{"compound": "Ir2PdGa3 intermetallic", "space_group": "P4/mmm, No. 123", "system": "strained +4.5% in shear between [100] and [001]", "method": "MN12-SX", "calculated band gap Eg [eV]": 0.00}
{"compound": "Ta4ZrNbC2N4", "space_group": "Cm, No. 8", "method": "r2SCAN meta-GGA", "mean density of states in a window of roughly ±0.4 eV centred on EF [states/eV per atom]": 0.321, "max. Γ phonon freq. (computed cell) [cm⁻¹]": 728.5, "alloy formation enthalpy from the Pm parent compounds Ta2NbCN2 and Ta2ZrCN2 [meV/atom]": 2.182}
{"compound": "YTlSSe", "space_group": "P-6m2, No. 187", "system": "-3.6% strain applied along the [0001] axis", "method": "HSE06 hybrid DFT", "lowest zone-center optical phonon frequency (negative if imaginary) [cm⁻¹]": 36.00}
{"compound": "barium lanthanum niobium oxide Ba2LaNbO6", "space_group": "C2/m, No. 12", "system": "-2% strain applied along the [100] axis", "method": "DFT-LDA", "calculated band gap Eg [eV]": 3.07}
{"compound": "CuCNS", "space_group": "P63mc", "method": "r2SCAN+D3(BJ)-ATM", "calculated minimum direct energy gap [eV]": 2.665, "measured": "CuCNS (rhombohedral beta-CuCNS, R3m): smallest direct gap = 3.84 eV (film, UV-vis absorption)"}
{"compound": "Zn8S6TeSe", "space_group": "Pm, No. 6", "method": "r2SCAN+D3(BJ)-ATM", "cell volume per atom [Å³ per atom]": 20.7}
{"compound": "P2Se", "space_group": "P21/m, No. 11", "method": "PET-OMat-S+D3(BJ) (machine-learned potential)", "lowest zone-center optical phonon frequency (negative if imaginary) [cm⁻¹]": 77.85}
{"compound": "cobalt tin fluoride CoSnF6", "space_group": "R-3, No. 148", "method": "HSE06 hybrid DFT", "cell volume per atom [Å³ per atom]": 14.6, "measured": "volume = 13.65 Å³/atom (diffraction)"}
{"compound": "CoSn2 intermetallic", "space_group": "I4/mcm, No. 140", "system": "+2.4% strain applied along the [100] axis", "method": "PET-OMat-S (machine-learned potential)", "strain energy per atom [meV/atom]": 5.240, "uniaxial stress (tension positive) [GPa]": 3.680}
{"compound": "wurtzite BeO", "method": "sX-LDA", "calculated band gap Eg [eV]": 9.38, "measured": "band gap = 10.6 eV (wurtzite)"}
{"compound": "hafnium tin telluride HfSnTe4", "space_group": "I-4, No. 82", "method": "GGA-PBEsol", "cell volume per atom [Å³ per atom]": 36.1}
{"compound": "strontium gold germanide Sr2Au3Ge", "space_group": "R-3m, No. 166", "system": "under biaxial strain of -1.5% in the (0001) plane", "method": "DFT-LDA", "mean density of states in a window of roughly ±0.2 eV centred on EF [states/eV per atom]": 0.431}
{"compound": "iridium platinum silicide IrPt3Si8", "space_group": "Pm-3m, No. 221", "method": "r2SCAN meta-GGA", "lowest zone-center optical phonon frequency (negative if imaginary) [cm⁻¹]": 106.4}
{"compound": "scandium palladium silicide ScPdSi", "space_group": "P-62m, No. 189", "method": "r2SCAN meta-GGA", "mean density of states in a window of roughly ±0.2 eV centred on EF [states/eV per atom]": 0.528}
{"compound": "GeSi8C", "space_group": "R3m", "method": "GGA-PBEsol", "formation energy from the elements [eV per atom]": 0.20}
{"compound": "lanthanum indium selenide LaInSe3", "space_group": "P21/m, No. 11", "method": "r2SCAN meta-GGA", "cell volume per atom [Å³ per atom]": 29.8}